Simulation summary

| Compound | Symmetry | System | expt. | Method | Mean atomic volume [Å3/atom] |
|---|---|---|---|---|---|
| monoclinic CrCu2MnO4 | C2/c | - | - | PBE+U | 12 |
| rutile-type O2Zr | - | - | O2Zr (P21/c): volume 11.88 Å³/atom (diffraction) | DFT-PBE | 13 |
| SiGe | C2/m | - | - | GFN1-xTB (tight binding) | 23 |
| Ge4SSeTe2 | Pm | -2.4% biaxial strain in the (001) plane | - | r2SCAN+rVV10 | 25 |